Computed values

1. Ag2CuSn3 [P63/mmc]: MACE-MPA-0 (machine-learned potential) (remark: without LO-TO splitting) top zone-centre optical mode 167 cm⁻¹
2. CuI [P4/nmm]: PET-MAD-S 1.6+D3(BJ) (machine-learned potential) (remark: without LO-TO splitting) top zone-centre optical mode 162 cm⁻¹; vs measured: CuI (F-43m): highest zone-centre phonon = 133 cm⁻¹ (single crystal, 80 K, Raman)
3. CsCl-type RhY, at 4 GPa: DFT (LDA) (remark: without LO-TO splitting) top zone-centre optical mode 157 cm⁻¹
4. orthorhombic Co3NiTi2 [No. 38]: EAM (force field) (remark: without LO-TO splitting) top zone-centre optical mode 328 cm⁻¹